Simulation summary

Within DFT-PBEsol, Pd$_5$Sn$_2$ in Ibam is found to have an atomic volume of 16.4 Å^3/atom.
Within DFT-PBEsol, MnPbTeO$_6$ (11$\bar{2}$0) in P312 (10.2-Å-thick slab) (remark: not the ground state) is found to have an ionization potential of 5.94 eV.
Within DFT-PBEsol, SrAl$_2$As$_2$ (11$\bar{2}$0) in P6$_3$/mmc (6.0-Å-thick slab) is found to have a specific surface energy of 0.85 J m-2.
The (100) face of BaZnO$_2$ (barium zinc oxide) in Pnma (11.9-Å-thick slab) was studied in DFT-PBEsol, where its specific surface energy equals 0.98 J m-2.
ordered Mo$_{0.5}$W$_{0.5}$Pt in C2/m was studied in vdW-DF2, where its enthalpy of formation equals -0.22 eV per atom.
Within MS-PBEl, a neutral Pt vacancy defect (12-fold site) in Pt$_5$InGe in P4/mmm (supercell of 28 atoms) is found to have a near-Fermi-level density of states (DOS, window half-width ≈ 0.4 eV) of 0.419 states/eV per atom.
Within WC, the (100) surface of CdHg2S3 in Imm2 (10.4 Å film) is found to have an E$_{vac}$ − E$_{CBM}$ of 4.62 eV.
Within PET-OMat-S (machine-learned potential), neutral antisite Ta on the Se sublattice (3-fold site) in Ta$_2$SnSe$_4$ in Cm (35-atom supercell, elemental reference states) is found to have a formation energy of 3.76 eV.
Within DFT (r2SCAN), an In substitutional on Mg in SrMgCu$_2$Ga$_2$ in C2/m (sublattice concentration 1/4) is found to have a near-Fermi-level density of states (DOS, window half-width ≈ 0.4 eV) of 0.358 states/eV per atom.
Within optB88-vdW, a Bi substitutional on Sb in BaLaPd$_2$Sb$_2$ in P$\bar{3}$m1 (sublattice concentration 1/8) (remark: doubtful) is found to have a near-Fermi-level density of states (DOS, window half-width ≈ 0.4 eV) of 0.471 states/eV per atom.
A (010)-oriented film of Ba$_2$YS$_3$ (around 13 Å in thickness, indices relative to the ordered structure's axes) was studied in rev-vdW-DF2, where its near-Fermi-level density of states (DOS, window half-width ≈ 0.2 eV) equals 0.413 states/eV per atom.
Within r2SCAN+SOC, a neutral Ca vacancy defect in Ca$_2$GaBi$_4$ in I4/mmm (28-atom supercell, elemental reference states) is found to have a formation energy of 2.21 eV.
BaCdBiF (100) in P4/nmm (9.3-Å-thick slab) was studied in hybrid DFT (HSE06), where its specific surface energy equals 0.45 J m-2.
Within GAM, LaIrAs$_2$ (11$\bar{2}$0) in R$\bar{3}$m (6.1-Å-thick slab) is found to have a work function Φ of 3.42 eV.
Within MACE-MPA-0 (machine-learned potential), BaCu$_3$O$_4$ in Cmmm is found to have an atomic volume of 15.6 Å^3/atom. Experimentally, it has a volume of 14.97 Å³/atom (diffraction).
Within hybrid DFT (HSE06), MgMnAu$_2$ (110) in Fm$\bar{3}$m (9.0-Å-thick slab) (remark: doubtful: it includes the strain energy of another functional's geometry) is found to have a specific surface energy of 0.96 J m-2.